First-principles data

C7H6N4S in P-1, at a pressure of 1 GPa by r2SCAN+D4 -> mean atomic volume 10.0 Å³/atom [measured: C7H6N4S (P-1) at ambient pressure: volume 11.13 Å³/atom (100 K, diffraction)]
Co8Pt in I4/mmm by HSE06 (remark: doubtful: the cells may differ in a second way, such as a distortion that only some of them made, so their differences needn't come from the stated change) -> mean atomic volume 12.4 Å³/atom
strontium magnesium zinc fluoride SrMgZnF6 in P312, (0001) plane strained biaxially by +1% by PET-MAD-S 1.6+D3(BJ) (machine-learned potential) -> mean atomic volume 13.9 Å³/atom
Al2PAs in R3m, -1.6% biaxial strain in the (10-10) plane by PBEsol -> mean atomic volume 21.2 Å³/atom
Zn3Mg2SSe4 in R3m, (10-10) plane strained biaxially by -1.5% by PET-MAD-S 1.6 (machine-learned potential) -> mean atomic volume 23.0 Å³/atom
BaBiCuS3 in Cmcm by r²SCAN -> mean atomic volume 24.1 Å³/atom
Ni4Sc2SiGeC2 in Amm2 by HSE06 -> mean atomic volume 12.4 Å³/atom
hcp Ar in P63/mmc by r2SCAN+D3(BJ) (remark: doubtful: two programs disagree under rVV10) -> mean atomic volume 37.1 Å³/atom
Cr3Pb2As2O2 in I-4m2, (001) plane strained biaxially by -3% by r²SCAN (remark: doubtful: it relaxed to a cell whose proportions differ from the given one's by over 8%) -> mean atomic volume 17.2 Å³/atom
AlO in Imm2 by PBEsol -> mean atomic volume 14.7 Å³/atom
Zn3HgSTe3 in R3m, (0001) plane strained biaxially by +1.5% by MS-B86bl -> mean atomic volume 28.7 Å³/atom
SrCd2F6 in C2/m by SevenNet-l3i5+D3(BJ) (machine-learned potential) -> mean atomic volume 17.5 Å³/atom
Sc3ZrIr2Rh2 intermetallic in P4mm by PET-OMAD-S (machine-learned potential) -> mean atomic volume 16.5 Å³/atom
Hf2NbMo3 intermetallic in R-3m, (0001) plane strained biaxially by -2% by r²SCAN -> mean atomic volume 18.0 Å³/atom
TeO3 in R-3c, -1.6% uniaxial strain along [0001] by HSE06 -> mean atomic volume 11.5 Å³/atom [measured: unstrained TeO3 (R-3c): volume 11.35 Å³/atom (diffraction)]
indium lead iodide InPbI3 in Cmcm by r²SCAN -> mean atomic volume 41.8 Å³/atom
Li5AgO4 in C2/m by PBEsol -> mean atomic volume 10.1 Å³/atom
ordered Ge0.375Sn0.375Si0.25 in Cm, (001) plane strained biaxially by +0.5% by MACE-MPA-0 (machine-learned potential) -> mean atomic volume 26.6 Å³/atom
calcium thallium cadmium fluoride CaTl2CdF6 in P4/mmm, at a pressure of 3 GPa by SevenNet-0 (machine-learned potential) -> mean atomic volume 17.4 Å³/atom
C24H12B2N4S4 in P-1, at a pressure of 1.5 GPa by rVV10 -> mean atomic volume 11.1 Å³/atom [measured: C24H12B2N4S4 (P-1) at ambient pressure: volume 12.53 Å³/atom (173 K, diffraction)]
Ti8Co3Ag in P4/mmm by EAM (force field) -> mean atomic volume 16.0 Å³/atom
VZnCd2Al3 intermetallic in C2/m by SevenNet-l3i5 (machine-learned potential) -> mean atomic volume 18.1 Å³/atom
AlB2-type NbB2 in P6/mmm, (10-10) plane strained biaxially by +3.6% by PBEsol -> mean atomic volume 9.6 Å³/atom
Rb2Ag3CrO4 in Ibam by PBE+U -> mean atomic volume 20.7 Å³/atom
NbCo in R-3m by HISS -> mean atomic volume 15.5 Å³/atom
ordered RuSi0.5Ge0.5 in P-3m1 by r²SCAN -> mean atomic volume 13.0 Å³/atom
ruthenium molybdenum silicide RuMo2Si2 in C2/m by r²SCAN -> mean atomic volume 14.2 Å³/atom
barium hafnium tantalum oxide Ba2HfTaO6 in P4/mmm, (110) plane strained biaxially by +2% by PBEsol -> mean atomic volume 14.3 Å³/atom
Pt in Fm-3m by CHGNet 0.3.0 (machine-learned potential) -> mean atomic volume 15.7 Å³/atom [measured: volume 15.08 Å³/atom (diffraction)]
C10H4Bi2S2 in P21/c by HSE06+D3(BJ) -> mean atomic volume 13.6 Å³/atom
Hf2CoCu3Al2 intermetallic in P3m1, uniaxially strained by -0.8% along [11-20] by r2SCAN+rVV10 -> mean atomic volume 14.6 Å³/atom
Nb3TeS5 in P31m by r2SCAN+D3(BJ) -> mean atomic volume 20.7 Å³/atom